Computed values

| Compound | Space group | Case | Theory | Remark | Result | measured |
|---|---|---|---|---|---|---|
| rhombohedral Al₂LaO₆Y | R3̄ | - | r2SCAN | - | electron effective mass m* 0.58 m_0 | - |
| hexagonal H₂Lu₂SeTe | P6̄m2 | 1/1 superlattice | WC | - | directional harmonic mean hole mass ⟨1/mh*⟩⁻¹ 0.168 m_0 | - |
| cubic Co₃Si | Pm3̄m | - | RPA@PBEsol | doubtful: it includes the strain energy of another functional's geometry | formation energy -0.16 eV atom⁻¹ | - |
| trigonal ordered K₀.₅Na₀.₅AuTe | P3̄m1 | - | HSE06 | - | calculated band gap 0.00 eV | - |
| monoclinic MgMoO₄ | C2/c | - | r²SCAN+D3(BJ)-ATM | - | directional harmonic mean hole mass ⟨1/mh*⟩⁻¹ 2.834 m_0 | - |
| rhombohedral Cl₃CsIn | R3̄ | - | DD-r²SCANH | - | calculated band gap 3.50 eV | Cl3CsIn (charge-ordered distorted double perovskite, I4/m): optical gap = 2.9 eV (300 K, optical absorbance in diamond anvil cell) |
| cubic AlCuIr₂ | Fm3̄m | - | r2SCAN | - | calculated band gap 0.00 eV | - |
| hexagonal Al₂InP₃ | P6₃22 | - | LDA | - | formation energy -0.20 eV atom⁻¹ | - |
| hexagonal CNbSiZr | P6̄m2 | keeping the ZrNbAlC lattice | PBEsol+DMFT | - | highest long-lived on-site d-electron moment in the paramagnetic (PM) phase 0.099 μB; highest instantaneous on-site magnetic moment of the d electrons 1.698 μB; mass enhancement m*/m 1.050 | - |
| baddeleyite-type O₂Ti | P2₁/c | (001)-plane biaxial strain: -1.5% | HSE06 | - | calculated Eg (direct) 4.101 eV; strain energy Es 5.956 meV atom⁻¹; mean biaxial stress (tension positive) -6.799 GPa | unstrained O2Ti (anatase, I41/amd): smallest direct gap = 3.5 eV |
| rhombohedral NaO₂Y | R3̄m | keeping the YCuO₂ lattice | PBEsol | - | calculated Eg (direct) 1.968 eV | - |
| monoclinic AlAuS₂ | C2/c | (001)-plane biaxial strain: +1.5% | HSE06 | - | calculated Eg (direct) 2.080 eV | - |
| tetragonal ordered Sr₀.₇₅Ca₀.₂₅Br₂ | I4/mmm | - | HSE06 | without LO-TO splitting | maximum zone-center phonon frequency (no LO-TO splitting) 151 cm-1 | - |
| hexagonal NW₂ | P6₃/mmc | (0001)-plane biaxial strain: -0.8% | OFR2 | - | density of states within about 0.2 eV of the Fermi energy 0.582 states/eV per atom; strain energy Es 3.822 meV atom⁻¹; mean biaxial stress (tension positive) -6.122 GPa | - |
| rhombohedral Al₄As₄Ga₃P₃ | R3m | keeping the In₃Al₄P₃As₄ lattice | mBEEF | - | calculated Eg (direct) 1.107 eV | - |
| Au2CdSnSeTe3 | Cm | - | AM05 | - | density of states within about 0.2 eV of the Fermi energy 0.122 states/eV per atom | - |
| high-temperature Ge₃Ru₂ | - | (001)-plane biaxial strain: +3% | HSE06 | - | calculated band gap 0.53 eV | unstrained Ge3Ru2 (tetragonal high-temperature phase, P-4c2): band gap = 0.34 eV (high-temperature phase, gap derived from resistivity, resistivity vs temperature) |
| monoclinic BiO₄Y | C2/c | - | mBEEF | - | electron effective mass m* 0.38 m_0 | - |
| orthorhombic O₃SiZn | Ibam | - | evGW@r²SCAN | - | calculated Eg (direct) 7.496 eV | - |
| Bi2Se3 | P21/m | - | PBEsol | - | calculated band gap 0.59 eV | Bi2Se3 (tetradymite, R-3m): band gap = 0.27 eV (298 K) |
| tetragonal CuPd₃Zn₂ | P4/mmm | - | r2SCAN | - | ρλ along the c-axis 15.71 10⁻¹⁶ Ω m² | - |
| GaS | R-3m | +2.25% shear strain between [11-20] and [0001] | BEEF-vdW | - | lowest zone-center optical phonon frequency (negative if imaginary) 67.85 cm-1 | - |
| orthorhombic ordered Cd₀.₂₅Hg₀.₇₅Te | Amm2 | - | PBEsol | - | mean atomic volume 36.5 Å³/atom | - |
| trigonal MgSb₂Sr₂ | P3̄m1 | - | PBEsol | without LO-TO splitting | maximum zone-center phonon frequency (no LO-TO splitting) 155 cm-1 | - |